Simulation summary

Compound & Symmetry & System & Method & Remark & Result & measured \\
\hline
Ni3Cu3Sn2 & Pmm2, No. 25 & (001) biaxial strain, ε = -1% & PBEsol & - & electronic density of states near the Fermi level (within about 0.2 eV) 0.547 states/eV per atom; strain energy Es 1.683 meV per atom; mean in-plane normal stress in the tension-positive convention -2.019 GPa & - \\
WS2 & P63/mmc & +1.2% uniaxial strain along [11-20] & MACE-MPA-0+D3(BJ) (machine-learned potential) & - & strain energy Es 1.954 meV per atom; σ (uniaxial, tension positive) 2.869 GPa & - \\
ZrGeTe & P4/nmm, No. 129 & - & PBE & - & volume per atom 22.9 Å3/atom & volume 21.42 Å³/atom (diffraction) \\
B2 RhAl & Pm-3m, No. 221 & at p = 5 GPa & PBEsol & - & electronic density of states near the Fermi level (within about 0.2 eV) 0.260 states/eV per atom; Fermi-surface average of vF 5.832 10⁵ m/s & - \\
Ba3Ti2ZrO9 & Cmmm, No. 65 & - & PBE & doubtful & hole effective mass (harmonic mean over directions) 1.376 m_e & - \\
GeSSe & P3m1, No. 156 & - & PBE+D3(BJ) & - & ΔHf -0.25 eV/atom & - \\
TaSTe & P-6m2, No. 187 & - & PBE+D3(BJ) & - & lattice parameter a 3.374 Å; length of lattice vector c 13.05 Å; ρ 8.792 g/cm3; average nearest-neighbour interatomic distance 2.639 Å & - \\
NaCl-type MoN & - & - & PET-OMat-S (machine-learned potential) & - & energy per atom referenced to the P63mc structure 369.8 meV per atom & - \\
Ta3Nb4TiC4 & P3m1, No. 156 & - & PBEsol & - & volume per atom 13.6 Å3/atom & - \\
InAl7N8 & Cm, No. 8 & - & PBE0@PBE & - & computed VBM–CBM gap 4.57 eV & - \\
Ga2AlP3 & Cm, No. 8 & - & PBEsol & - & hole effective mass (harmonic mean over directions) 0.303 m_e & - \\
HfTi3Si4 & Pmmm, No. 47 & - & r2SCAN & - & lattice parameter a 3.717 Å; lattice constant b 3.840 Å; length of lattice vector c 8.470 Å; ρ 5.967 g/cm3; average nearest-neighbour interatomic distance 2.672 Å & - \\
WCrB8 & C2/m, No. 12 & - & LDA & doubtful: it includes the strain energy of another functional's geometry & ΔHf -0.23 eV/atom & - \\
Zr3Hf3N8 & Imm2, No. 44 & - & PET-MAD-S 1.6 (machine-learned potential) & - & volume per atom 13.3 Å3/atom & - \\
Ba2Bi2O2Se3 & C2/m & +1.5% uniaxial strain along [010], other dimensions held & PBE & - & computed VBM–CBM gap 1.17 eV & - \\
GeSi9 & I-4m2, No. 119 & - & PBE & doubtful: it includes the strain energy of another functional's geometry & ΔHf 0.01 eV/atom & - \\
CsKY2Cd2N4 & I-42m & -1.6% biaxial strain in the (001) plane & PBEsol & - & computed minimum vertical band gap 1.192 eV & - \\
B4N3P & P3m1, No. 156 & - & PET-OMAD-S (machine-learned potential) & - & volume per atom 7.1 Å3/atom & - \\
ZrTi2N3 & P-3m1, No. 164 & constrained to the ZrV2N3 lattice & PBEsol & - & average nearest-neighbour interatomic distance 2.100 Å; mean distance between the titanium site and the 6 closest atoms 2.083 Å & - \\
FePd & R-3m & - & r2SCAN & - & magnetization M 1.67 Bohr magnetons per atom & Fe0.5Pd0.5 (alloy, Fm-3m): saturation moment per atom 1.604 μB \\
MgZnPF & P-6m2 & - & PBEsol & without LO-TO splitting & highest-frequency Γ mode without LO–TO splitting 377 cm-1 & - \\
Fe7Co & Cmmm, No. 65 & applied [010]–[001] shear of +1.2% & MEAM (force field) & - & strain energy Es 0.194 meV per atom; shearing stress (τ) 0.446 GPa & - \\
rock-salt SnSe & Fm-3m, No. 225 & - & AM05 & - & computed VBM–CBM gap 0.00 eV & SnSe (orthorhombic GeSe-type, Pnma): band gap 0.92 eV \\
Ge4SSe3 & Pm, No. 6 & uniaxial [100] strain of +3.6%, laterally clamped & rVV10 & - & computed VBM–CBM gap 1.07 eV & GeS0.25Se0.75 (alloy, Pnma): band gap 1.27 eV (nanostructure, diffuse reflectance) \\